[PET-OMat-S (machine-learned potential)] MgWN2 (P63mc): cell volume per atom = 11.0 Å³/atom
[HSE12] CdHfN2 (R-3m), (0001) in-plane biaxial strain of +1.6%: cell volume per atom = 12.8 Å³/atom
[PET-MAD-S 1.6+D3(BJ) (machine-learned potential)] MgCd2ZnSe4 (Pmm2): cell volume per atom = 26.1 Å³/atom
[DFT (r2SCAN)] AgPtCuAl (Pmmm): cell volume per atom = 14.4 Å³/atom
[r²SCAN+D3(BJ)] CdZn3Se2Te2 (R3m), +0.75% strain applied along the [11-20] axis: cell volume per atom = 26.7 Å³/atom
[DFT-PBEsol] Hg3PbS4 (P-43m): cell volume per atom = 27.5 Å³/atom
[PBEsol+D3(BJ)-ATM+SOC] BaSi2 (P4332), (001) in-plane biaxial strain of -2.4%: cell volume per atom = 23.2 Å³/atom [experimental value: unstrained BaSi2 (P-3m1): volume = 25.20 Å³/atom (diffraction)]
[PET-OMat-S (machine-learned potential)] GaAl3As4 (P-43m): cell volume per atom = 23.6 Å³/atom
[PET-MAD-S 1.6 (machine-learned potential)] RbSnP (R3m): cell volume per atom = 31.5 Å³/atom
[optPBE-vdW] Tl2SCl6 (Fm-3m): cell volume per atom = 26.9 Å³/atom
[DFT-PBEsol] Fe5Pb (P-3m1): cell volume per atom = 13.0 Å³/atom
[CHGNet 0.3.0+D3(BJ) (machine-learned potential)] berndtite (SnS2) (P-3m1), (10-10) in-plane biaxial strain of +1.6%: cell volume per atom = 22.9 Å³/atom
[r²SCAN+D3(BJ)+SOC] Nb2CSe2 (R-3m): cell volume per atom = 17.3 Å³/atom
[BLYP] CsRbCa2Sb2 (P4mm): cell volume per atom = 45.1 Å³/atom
[DFT-PBEsol] TiSi (P4/mmm): cell volume per atom = 14.9 Å³/atom
[DFT-PBEsol] K3In2Br5 (I4/mmm): cell volume per atom = 34.6 Å³/atom
[HSE06+D3(BJ)] Ti3SSe3Te2 (P3m1): cell volume per atom = 21.4 Å³/atom
[MEAM (force field)] Ti3Pd5 (P4/mmm), (110) in-plane biaxial strain of -1.6%: cell volume per atom = 14.9 Å³/atom
[PET-MAD-S 1.6 (machine-learned potential)] ZnTiGa2 (P4/mmm): cell volume per atom = 14.9 Å³/atom
[SevenNet-0 (machine-learned potential)] KLuTe2 (R-3m): cell volume per atom = 35.0 Å³/atom
[GAM] Sc2AlN3 (I4/mmm), +2.25% strain applied along the [001] axis: cell volume per atom = 10.9 Å³/atom
[HISS] RhCu2 (P-3m1): cell volume per atom = 12.6 Å³/atom
[r²SCAN+D3(BJ)] KNO2 (Imm2): cell volume per atom = 18.0 Å³/atom [experimental value: KNO2 (Cm): volume = 18.41 Å³/atom (diffraction)]
[DFT (r2SCAN)] Ta10MoW (C2/m): cell volume per atom = 17.6 Å³/atom
[DFT-PBEsol] Ti2ZnGe3 (Amm2), +1% biaxial strain in the (100) plane: cell volume per atom = 15.5 Å³/atom
[DFT-PBEsol] Cu2P (Fm-3m): cell volume per atom = 13.2 Å³/atom
[r²SCAN+D3(BJ)-ATM] orthorhombic YInO3, under an applied pressure of 6 GPa: cell volume per atom = 12.4 Å³/atom [experimental value: YInO3 (P63cm) at ambient pressure: volume = 13.86 Å³/atom (diffraction)]
[hybrid DFT (HSE06)] In2Al3Sb5 (I-4m2), at 1 GPa: cell volume per atom = 30.9 Å³/atom
[MS1] MgZrSe2 (P63/mmc): cell volume per atom = 20.3 Å³/atom
[DFT (r2SCAN)] AlGaN2 (Pmc21): cell volume per atom = 10.9 Å³/atom
[DFT (r2SCAN)] MgHgTe2 (I-42d): cell volume per atom = 34.6 Å³/atom
[hybrid DFT (HSE06)] Sc6Sn2SiTe3 (C2/m), under an applied pressure of 2 GPa: cell volume per atom = 24.1 Å³/atom